Computed values

r2SCAN+rVV10 predicts that SbFeO3 (R3m) (+1.5% uniaxial strain along [0001]) has an average electron effective mass of 2.85 m0.
PBEsol gives TiSi4C5 (R3m) (+2% biaxial strain in the (0001) plane) an average electron effective mass of 0.87 m0.
PBE predicts that SrPbTi2O6 (P4/mmm) (+2.25% biaxial strain in the (001) plane, other dimensions held) has an average electron effective mass of 0.68 m0.
r2SCAN predicts that barium monoferrite (BaFe2S4) (+2.4% biaxial strain in the (001) plane) (remark: doubtful) has an average electron effective mass of 2.93 m0.
As measured, unstrained TiO2 (anatase, I41/amd) has an electron mass of 1 m_e (approximate). GFN1-xTB (tight binding) gives TiO2 (P6222) (+2% biaxial strain in the (10-10) plane) (remark: doubtful) an average electron effective mass of 2.18 m0.
Experimentally, unstrained CdS (hexagonal, P63mc) has an electron mass of 0.21 m_e. PBE gives zinc-blende CdS (+3% biaxial strain in the (111) plane) an average electron effective mass of 0.11 m0.
PBEsol+D3(BJ) predicts that NaInCl4 (R-3m) has an average electron effective mass of 0.43 m0.
r2SCAN gives Pb2SrTi3O9 (Amm2) (on the lattice of Ba2SrTi3O9) an average electron effective mass of 0.85 m0.
PBE gives In4Te2SeS (Cm) an average electron effective mass of 0.76 m0.
PBEsol+D3(BJ) gives MgZnSe2 (P3m1) an average electron effective mass of 0.14 m0.
PBEsol gives natisite-type Li2TiSiO5 (+1.5% biaxial strain in the (001) plane) an average electron effective mass of 2.09 m0.
r2SCAN gives Sr2NiMoO6 (I4/m) (+2% uniaxial strain along [100]) an average electron effective mass of 1.26 m0.
LDA predicts that GeBi2Sb2S7 (P3m1) has an average electron effective mass of 0.21 m0.
PBE+D3 gives rhombohedral Al4C3 (R-3m) (-1.6% biaxial strain in the (0001) plane) an average electron effective mass of 0.34 m0.
As measured, InP (P63mc) has an electron mass of 0.078 m_e (nanostructure, along c, magneto-photoluminescence up to 29 T). PBEsol predicts that wurtzite InP (+4.5% uniaxial strain along [0001], other dimensions held) (remark: doubtful: the gap is so narrow that the bands may be inverted) has an average electron effective mass of 0.03 m0.
r2SCAN gives KAgO (I4/mmm) an average electron effective mass of 0.63 m0.
r2SCAN gives YSc2GaN4 (C2/m) (-3.6% uniaxial strain along [001], other dimensions held) an average electron effective mass of 0.27 m0.
r2SCAN gives CaV2O6 (C2/m) (at 6 GPa) an average electron effective mass of 1.85 m0.
r2SCAN+rVV10 gives WMoTe4 (P-6m2) (remark: doubtful) an average electron effective mass of 0.48 m0.
PBE predicts that YSc2In2N5 (R3m) (+1.5% biaxial strain in the (0001) plane) has an average electron effective mass of 0.59 m0.
LDA gives SnPtS4 (P-3m1) an average electron effective mass of 0.39 m0.
PBE predicts that Sr2HfZrO6 (I4/m) has an average electron effective mass of 0.67 m0.
PBEsol gives delafossite AgTaN2 (R-3m) (+1% biaxial strain in the (11-20) plane) an average electron effective mass of 0.32 m0.
LDA predicts that Sc4InN5 (R-3m) (+2% biaxial strain in the (0001) plane, other dimensions held) has an average electron effective mass of 0.38 m0.